DFT results

PET-OMat-S (machine-learned potential) predicts that alpha-NaOH (+1.5% biaxial strain in the (001) plane) has an atomic volume of 11.6 A^3/atom. In the lab, unstrained NaOH (P21/m) shows a volume of 10.98 Å³/atom (diffraction).
DFT-PBE gives the tantalum niobium carbide Ta₂Nb₄C₃ [Cm] a DOS within ~0.2 eV of E_F of 0.349 states/eV per atom.
PET-OMat-S (machine-learned potential) predicts that Nb₂CN [P3m1] has an energy relative to the P-3m1 ordering with 8% unlike pairs of -11.11 meV/atom.
mBJ predicts that Al₂Ga₄P₃As₃ [Cm] (+3% uniaxial strain along [010]) has a calculated direct gap E_g,dir of 1.598 eV.
DFT-PBEsol predicts that WMo6C7 [P-6m2] (at 4 GPa) has a unit-cell parameter a of 2.879 Å, a unit-cell parameter c of 19.61 Å, a ρ_calc of 9.952 g/cc, a mean nearest-neighbour distance of 2.173 Å, a d_min(C–first shell) of 2.172 Å and a maximum distance from C to its first-shell neighbors of 2.179 Å.
DFT (LDA) gives intermetallic CoFe [C2/c] a calculated band gap of 0.00 eV. Measurements on CoFe (phase not stated) find a band gap of 0 eV (metallic, no gap).
DFT-PBEsol gives Sn2PO4Cl [Ama2] (+0.8% biaxial strain in the (001) plane) a directionally averaged hole effective mass (harmonic mean) of 0.675 m₀, a total energy per atom referenced to zero strain of 0.359 meV/atom and a ⟨σ_∥⟩ (tension positive) of 0.657 GPa.
DFT-PBEsol predicts that a two-dimensional structure of Mn₂AsPO₆ (remark: not the ground state) has a mean nearest-neighbour distance of 1.735 Å, a thickness between the outermost atoms of 3.263 Å, a unit-cell parameter a of 5.195 Å and a first-shell ⟨d⟩ at the O site of 1.850 Å.
DFT-PBEsol predicts that Ti₃CN₂ [I4/mmm] has a DOS within ~0.2 eV of E_F of 0.345 states/eV per atom, a direction-averaged ω_p of 6.270 eV, an in-plane Drude plasma frequency of 6.747 eV, a ħω_p,c of 5.187 eV, an orientationally averaged ρλ figure of merit of 8.248 10⁻¹⁶ Ω m² and an ab-plane ρ × λ of 7.284 10⁻¹⁶ Ω m².
PET-OMAD-S (machine-learned potential) gives the tantalum niobium carbide TaNbC₂ [P3m1] an incompressibility of 288 GPa.
DFT-PBEsol predicts that the strontium aluminum tin oxide SrAl₂SnO₆ [I-42m] has a formation energy per atom of -2.54 eV per atom.
MACE-MPA-0 (machine-learned potential) gives Si₂CGe [R3m] (+1% uniaxial strain along [0001]) a total energy per atom referenced to zero strain of 0.381 meV/atom and a uniaxial tensile stress (negative in compression) of 0.694 GPa.
MACE-MPA-0 (machine-learned potential) predicts that the lead titanium tin oxide Pb₂TiSnO₆ [Pmm2] (+1% biaxial strain in the (010) plane) has a total energy per atom referenced to zero strain of 1.445 meV/atom and a ⟨σ_∥⟩ (tension positive) of 1.635 GPa.
SCAN gives the tantalum chromium nitride TaCr₅N₆ [P-6m2] a DOS within ~0.4 eV of E_F of 0.670 states/eV per atom.
DFT-PBEsol predicts that BaSrZr2O6 [P4/mmm] has a unit-cell parameter a of 4.157 Å, a unit-cell parameter c of 8.314 Å, a ρ_calc of 5.817 g/cc, a mean nearest-neighbour distance of 2.242 Å, a d_min(Sr–first shell) of 2.901 Å and a maximum distance from Sr to its first-shell neighbors of 2.940 Å.
MACE-MPA-0 (machine-learned potential) gives the titanium nickel silicide TiNiSi₂ [P4/mmm] (+2% uniaxial strain along [001]) a total energy per atom referenced to zero strain of 2.549 meV/atom and a uniaxial tensile stress (negative in compression) of 3.341 GPa.
DFT-PBE gives C15 Laves phase V₂Ta (+3.6% biaxial strain in the (001) plane, other dimensions held) (remark: without LO-TO splitting) a highest optical phonon frequency at Γ of 313 1/cm.
PBE+D3(BJ) gives ReSSe [P-6m2] a unit-cell parameter a of 3.161 Å, a unit-cell parameter c of 12.35 Å, a ρ_calc of 9.239 g/cc and a mean nearest-neighbour distance of 2.465 Å.
TPSS gives intermetallic IrCu [Cmmm] a DOS within ~0.2 eV of E_F of 0.984 states/eV per atom and an average band velocity magnitude at E_F of 4.205 10⁵ m/s.
DFT-PBE gives GeSi₂O₆ [C2] (+2% uniaxial strain along [001]) (remark: doubtful) a directionally averaged hole effective mass (harmonic mean) of 3.522 m₀.
GW (G₀W₀@PBE) predicts that B1 MgS (+1.5% biaxial strain in the (001) plane) has a calculated direct gap E_g,dir of 4.838 eV.
DFT-PBE predicts that a two-dimensional structure of InSb₃Se₃Te₃ has a calculated direct gap E_g,dir of 0.856 eV.
PBE+U predicts that V₃TlO₂F₆ [P2₁/c] has a magnetic moment per atom of 0.50 μB per atom.
TPSS predicts that intermetallic MnHg₂Pb₂ [Fmmm] has a DOS within ~0.2 eV of E_F of 0.562 states/eV per atom, a spin polarisation of the electronic states near the Fermi level of -14.42 % and a highest spin moment of any atom of 3.082 μ_B.
rev-vdW-DF2 gives the copper tin oxide CuSn₃O₄ [P4mm] an atomic volume of 16.7 A^3/atom.
DFT-PBEsol predicts that MoW₂GeSi₅ [Cm] (+3% biaxial strain in the (001) plane, other dimensions held) has a DOS within ~0.2 eV of E_F of 0.138 states/eV per atom, a total energy per atom referenced to zero strain of 40.88 meV/atom and a ⟨σ_∥⟩ (tension positive) of 14.78 GPa.
DFT-PBEsol gives the hafnium titanium oxide HfTiO₄ [P-4m2] (on the lattice of HfZrO4) a lowest q = 0 optical phonon frequency ν_opt (minus sign if imaginary) of -164.9 1/cm, an average high-frequency dielectric constant of 6.853, a n_∞ (orientational average) of 2.618 and an extraordinary minus ordinary refractive index of -0.374. When HfTiO4 (orthorhombic, Pbcn) is measured, the refractive index is 2.08 (film, at 550 nm, as deposited, XPS Hf:Ti 0.48:0.52).
DFT-PBEsol predicts that HfTi3O8 [Pmmm] (-0.8% uniaxial strain along [010]) has an atomic volume of 10.9 A^3/atom.
GFN1-xTB (tight binding) predicts that In2PAs [P-4m2] (remark: without LO-TO splitting) has a highest optical phonon frequency at Γ of 326 1/cm.
WC gives Nb2CrSi6 [C222] an atomic volume of 13.6 A^3/atom.
GW (G₀W₀@PBE) predicts that hexagonal Na₃Sb has a calculated band gap of 1.02 eV. As measured, it has a band gap of 1.1 eV (hexagonal, n-type photocathode).
DFT (LDA) gives intermetallic Fe₂CoNi [P4/mmm] (+1% biaxial strain in the (001) plane) a magnetic moment per atom of 1.19 μB per atom.